Compound & Space group & Case & Functional & Remark & Result & measured \\
\hline
Sc$_{3}$In$_{2}$N$_{5}$ & C2/m, No. 12 & - & PBEsol & - & elastic Debye temperature θ$_{D}$ 644.2 K & - \\
LiCrPBr (11$\bar{2}$0) surface & P3m1, No. 156 & 7.0 Å film & PBE & - & magnetization M 0.75 μB per atom & - \\
MgCo$_{3}$O$_{4}$ & C2/m, No. 12 & - & rigid-ion Morse (force field) & not the ground state; without LO-TO splitting & top zone-centre optical mode 681 1/cm & - \\
MnFePdNi (110) surface & P4mm, No. 99 & 5.7 Å film & PW91 & - & WF 4.29 eV & - \\
beta-silicon nitride & - & - & r²SCAN+D3(BJ) & - & mean atomic volume 10.3 Å³/atom & volume = 10.39 Å³/atom (200 K, diffraction) \\
SnHgSe2 & Cm & sheet, 3 layers & HSE06@PBE & - & theoretical direct gap E$_{g}$,dir 1.646 eV & - \\
Na3LiI4 & Pm-3m & - & r2SCAN & doubtful: the cell and its end members may not have kept one structure & ΔH$_{mix}$ relative to NaI (Fm$\bar{3}$m) and LiI (Fm$\bar{3}$m) 13.65 meV atom⁻¹ & - \\
zinc metastannate (100) surface & C2/m, No. 12 & 12.6 Å film & PBE & - & theoretical direct gap E$_{g}$,dir 0.636 eV & bulk ZnSnO3 (R-3): band gap = 3.7 eV (powder, optical absorption) \\
MoSeTe & P$\bar{6}$m2, No. 187 & Bi$_{\mathrm{Te}}$, 1 in 8 & r²SCAN+D3(BJ) & - & energy of substitution 1.39 eV & - \\
Bi6Te5SSe3 & - & sheet & HSE06 & doubtful: it includes the strain energy of another functional's geometry & ΔE$_{mix}$ vs. isostructural 2D Bi$_{2}$Te$_{2}$Se and 2D Bi$_{2}$S$_{2}$Se 11.99 meV atom⁻¹ & - \\
LiMg$_{2}$Ga & Fm$\bar{3}$m, No. 225 & Al$_{\mathrm{Li}}$, 1 in 8 & LDA & - & a-axis length 6.548 Å; mean distance between the dopant and its 8 nearest neighbours 2.841 Å; per-atom volume change ΔV/V$_{0}$ 0.858 % & - \\
MoGeSi & I4mm & (110) surface, 11.6 Å film & WC & - & near-Fermi-level density of states (DOS, window half-width ≈ 0.2 eV) 0.583 states/eV per atom & - \\
indium oxide & P2$_{1}$/m, No. 11 & - & SevenNet-0 (machine-learned potential) & - & formation energy -1.50 eV per atom & In2O3 (Ia-3): formation enthalpy = -221.3 kcal/mol (298 K) \\
LaRu$_{2}$Si$_{2}$ (100) surface & I4/mmm, No. 139 & 6.3 Å film & PBE & - & WF 4.14 eV & - \\
rhombohedral barium titanate & - & - & LDA & - & theoretical band-gap energy 2.49 eV & BaTiO3 (P4mm): band gap = 3.3 eV (n-type) \\
NbW$_{4}$ & R$\bar{3}$m, No. 166 & Ta$_{\mathrm{Nb}}$, 25% Ta & PBEsol & - & near-Fermi-level density of states (DOS, window half-width ≈ 0.4 eV) 0.427 states/eV per atom & - \\
Ni2CuSn & Ama2 & (100) surface, 4.2 Å film & PBE & doubtful: it includes the strain energy of another functional's geometry & γ$_{surf}$ 0.96 J m-2 & - \\
ScInN2 & C2/m & - & PBEsol & - & formation energy -0.94 eV per atom & - \\
gallium(II) sulfide & P6$_{3}$mc, No. 186 & isolated sheet, 3 layers & HSE06@PBE & - & ionisation energy 6.24 eV & GaS (P63/mmc): ionisation energy = 6.5 eV \\
TiVSi$_{4}$ & P2$_{1}$/m, No. 11 & Zn$_{\mathrm{Si}}$ (site 3 of 4), 12.5% Zn & r2SCAN & - & near-Fermi-level density of states (DOS, window half-width ≈ 0.4 eV) 0.319 states/eV per atom & - \\
NiZrF6 & Fm-3m & In substituting for Ni, 1 in 4 & PW91 & - & net μ$_{spin}$ per cell 5.061 μ_B; highest spin magnetic moment among all atomic sites 1.535 μ_B & - \\
CoCuO$_{4}$ & Cmmm, No. 65 & - & PBEsol & - & mean atomic volume 9.1 Å³/atom & - \\
cerium monotelluride & - & (001)-oriented film, about 12 Å thick, with S for the outermost Te & PBEsol & - & theoretical band-gap energy 0.00 eV & - \\
InGaNAs & - & (11-20) film, about 7 Å thick (on the ordered crystal's own axes), with P for the outermost As & HSEsol & - & theoretical direct gap E$_{g}$,dir 0.585 eV & - \\
ThPd & Pnma & - & PBEsol & - & bulk modulus B$_{0}$ 112 GPa & - \\
ZrPt & Cmcm & (001) surface, 6.4 Å film & CHGNet 0.3.0 (machine-learned potential) & - & γ$_{surf}$ 1.11 J m-2 & - \\
MgSiO3 & C2/m & - & PBE & - & conduction-band effective mass 0.39 m_0 & - \\
TeSe (100) surface & C2, No. 5 & 5.6 Å film & PBEsol & - & γ$_{surf}$ 0.33 J m-2 & - \\
In6Al5GaP10As2 & P1 & - & SCAN & doubtful: it includes the strain energy of another functional's geometry & ΔH$_{mix}$ relative to In$_{3}$Ga$_{3}$P$_{5}$As (Cm) and In$_{3}$Al$_{3}$P$_{5}$As (Cm) 0.748 meV atom⁻¹ & - \\
rock-salt MgSe & Fm-3m & (001) surface, 13.6 Å film & revPBE & - & EA 3.37 eV & - \\
Si$_{2}$GeSn & R3m, No. 160 & Mg$_{\mathrm{Sn}}$, 1 in 7 & r2SCAN & doubtful & energy of substitution 1.37 eV & - \\
TaMoCN & P$\bar{6}$m2, No. 187 & B$_{\mathrm{C}}$, 25% B & r2SCAN & - & near-Fermi-level density of states (DOS, window half-width ≈ 0.4 eV) 0.508 states/eV per atom & - \\